Calculated properties

crystal, space group, case, theory, remark, result, experimental value
anti-Ruddlesden–Popper Ba4As2O, I4/mmm, -, "diffusion Monte Carlo on cohesion (with LDA's fixed nodes, against r2SCAN)", -, DMC correction to the cohesive energy -0.14 eV/atom, -
Fe-Co-Sn compound FeCo2Sn3, "Pmma, #51", (0 1 0) surface, r²SCAN, -, surface energy 0.90 J/m2, -
MgBeSi2Sb4, "I-4, #82", -, diffusion Monte Carlo on cohesion (with LDA's fixed nodes), -, DMC cohesive energy 3.13 eV/atom, -
Ca3Mo2O7 (calcium molybdenum oxide), "Cmc2_1, #36", -, HSE06, -, theoretical energy band gap 1.55 eV, -
BaRh2Ge2, I4/mmm, -, the RPA on formation and cohesion (on r2SCAN's orbitals), -, cohesive energy in the random-phase approximation 4.90 eV/atom; RPA energy of formation ΔE_f -0.738 eV/atom, -
breyite (CaSiO3), "P-1, #2", -, r²SCAN, -, enthalpy of formation -3.26 eV/atom, formation enthalpy -1635 kJ/mol (triclinic)
CaB2C6, Amm2, -, AFQMC on cohesion (against r2SCAN), -, ΔE_coh (AFQMC − DFT) -0.17 eV/atom, -
TlSeS(0 1 0) surface, "C2, #5", -, r2SCAN+rVV10, perhaps lowered by a distortion, surface energy 0.32 J/m2, -
TiTa5C3, C2/m, (001) surface, r²SCAN, -, surface energy 2.92 J/m2, -
CsK(OH)2, I4/mcm, -, r2SCAN+rVV10, -, bulk modulus K 25 GPa, -
farringtonite (Mg3(PO4)2), -, (0 1 1) surface, r²SCAN, -, surface energy 0.76 J/m2, -
P4O3S6(1 1 -1) surface, "P2_1/m, #11", -, r2SCAN+D4, -, surface energy 0.13 J/m2, -
NaYMnWO6, "P2_1, #4", -, r2SCAN+U, -, magnetic moment 0.00 Bohr magnetons per atom, -
TmCoI (thulium cobalt iodide), "P-3m1, #164", -, r2SCAN+rVV10, 4f moments left out; the magnetic order is undecided, max. atomic moment 1.59 Bohr magnetons; saturation magnetic polarisation J_s 0.17 T; magnitude of the spin polarization at the Fermi level 8 %; magnetic energy difference ΔE = E_other − E_FM (lowest-energy other order) 0.0 meV per magnetic atom, -
Fe2CuGe2 (iron copper germanide), "Pmma, #51", -, r²SCAN, -, volume per atom 13.5 Å³/atom, volume 13.39 Å³/atom (diffraction)
cubic K2SiH6, "Fm-3m, #225", -, HSE06, -, theoretical energy band gap 3.11 eV, -
Sr5Cu2O8 (strontium copper oxide), "I4/mmm, #139", -, r²SCAN, -, bulk modulus K 107 GPa, -
spinel MnRh2O4, -, -, r²SCAN, -, enthalpy of formation -1.24 eV/atom, -
K4ZnAs2, R-3m, -, r2SCAN+rVV10, -, modulus of rigidity (G) 8 GPa; Young's modulus 21 GPa, -
t-LiFeO2, "Pna2_1, #33", -, r2SCAN+U, -, magnetic moment 0.00 Bohr magnetons per atom, -
NaMn3Se6 (sodium manganese selenide), "P-3m1, #164", -, "r2SCAN+DMFT at 600 K with a fixed double counting, paramagnetic", -, DMFT gap in the paramagnetic phase 0.0 eV; max. local √⟨m_z²⟩ (DMFT) 3.55 Bohr magnetons; DMFT persistent local moment 3.32 Bohr magnetons, -
Ca2SeBr2, P-3m1, (0001) surface, r²SCAN, -, surface energy 0.02 J/m2, -
NaNi4P3 (sodium nickel phosphide), "P4/mmm, #123", -, r²SCAN, -, volume per atom 12.8 Å³/atom, -
Fe-In-Sn compound Fe3InSn2, "P6/mmm, #191", -, r2SCAN+DMFT at 600 K with a fixed double counting, -, "percentage of magnetic-ion-derived states at the poorer edge of the DMFT gap E_g, reported as 0 if E_g is zero or set by a wide band 0.00 %", -